Simulation summary

- PbZn3Se4 in R3m: HSE06 hybrid DFT calculated VBM–CBM gap 1.32 eV
- Zr4S4Se3Te in P3m1: r2SCAN+D3(BJ) calculated VBM–CBM gap 0.00 eV
- Sr2HfO4 in I4/mmm, at p = 15 GPa: mTASK calculated VBM–CBM gap 5.33 eV
- ScPb2TaO6 in P21/c, at 6 GPa: B3PW91 calculated VBM–CBM gap 4.04 eV
- Y2ScAlN4 in C2/m, uniaxial strain ∥ [010]: +2%, transverse dimensions constant: DFT (PBEsol) calculated VBM–CBM gap 0.23 eV
- Sn2Ge3Se5 in Immm: HSE06 hybrid DFT calculated VBM–CBM gap 0.00 eV; vs lab value: Sn0.40Ge0.60Se (Pnma): band gap = 1.05 eV (nanostructure, diffuse reflectance)
- H8TiAs2F6 in P-3m1: HSE06+D3 calculated VBM–CBM gap 7.04 eV
- Al3NP2 in P3m1: WC (remark: doubtful: the gap is so narrow that the bands may be crossed or inverted) calculated VBM–CBM gap 0.04 eV
- Co6PtNi2 in P-3m1: MN15-L calculated VBM–CBM gap 0.00 eV
- SrMgO4 in C2: DFT (PBEsol) calculated VBM–CBM gap 2.78 eV
- V7Co in I4/mmm: DFT-LDA calculated VBM–CBM gap 0.00 eV
- Ca2CdPSb in Cmc21, [100] axis strained uniaxially by -0.5%: HSE06 hybrid DFT calculated VBM–CBM gap 1.39 eV
- CuAgSbO3 in Pc, with the lattice vectors of CuAgBiO3: DFT (PBEsol) calculated VBM–CBM gap 1.02 eV
- RhCu7 in P-6m2, at p = 10 GPa: r2SCAN meta-GGA calculated VBM–CBM gap 0.00 eV
- LiAgAl2Sn2Se8 in Imm2: PBE0 calculated VBM–CBM gap 1.56 eV
- UWN4 in P4/mmm, (001) plane strained biaxially by +1%: revTPSS calculated VBM–CBM gap 0.00 eV
- ZrCo2Al in P4/mmm, P4/mmm order with 33% unlike pairs: r2SCAN meta-GGA calculated VBM–CBM gap 0.00 eV
- AgSi2As3 in Cc: WC (remark: doubtful: the gap is so narrow that the bands may be crossed or inverted) calculated VBM–CBM gap 0.03 eV
- S in P3221: GLLB-SC calculated VBM–CBM gap 3.76 eV; vs lab value: S (Fddd): band gap = 2.6 eV (300 K)
- PdTe2Br6 in P-1: HSEsol calculated VBM–CBM gap 1.78 eV
- SiO2 in Cc: HSE06 hybrid DFT calculated VBM–CBM gap 7.42 eV; vs lab value: SiO2 (phase not stated): band gap = 9.0 eV (indirect)
- Cu2HgSiSeS2Te in Cm: HISS+SOC calculated VBM–CBM gap 1.50 eV
- Ge2N2O in Cmc21, [010] axis strained uniaxially by +1%: PBE0@PBE calculated VBM–CBM gap 5.03 eV
- MgAuSb in F-43m, +2% biaxial strain parallel to (001), zero out-of-plane strain: HSE06 hybrid DFT calculated VBM–CBM gap 0.00 eV
- WMoS3Se, free-standing 2D crystal: GW (G₀W₀@r2SCAN) calculated VBM–CBM gap 2.62 eV
- Sr2HfNiO6 in Fm-3m: r2SCAN meta-GGA (remark: doubtful) calculated VBM–CBM gap 0.93 eV
- Ta2Ir in I4/mmm: MS0 calculated VBM–CBM gap 0.00 eV
- ZrCo5 in F-43m, -3.6% uniaxial strain along [111]: OFR2 calculated VBM–CBM gap 0.00 eV
- CaPdSnGe in R3m: PBEsol+SOC calculated VBM–CBM gap 0.00 eV
- In2GaBP4 in Pmm2: mTASK calculated VBM–CBM gap 1.21 eV
- V5RuGe2 in P-4m2: HSE03 calculated VBM–CBM gap 0.00 eV
- SrPtBr6 in R-3m: optB88-vdW calculated VBM–CBM gap 0.84 eV